Calculations on monoclinic SrNb2O6 [C2/c] with r2SCAN+rVV10 yield a computed smallest valence-to-conduction band separation at the same k-point of 3.55 eV. When SrNb2O6 (P21/c) is measured, the band gap is 4.18 eV (powder, UV-vis diffuse reflectance absorption edge).
With HSE06, we obtain for rhombohedral Li2HfWO6 [R3] a computed smallest valence-to-conduction band separation at the same k-point of 4.75 eV and a computed Eg^SOC of 4.53 eV.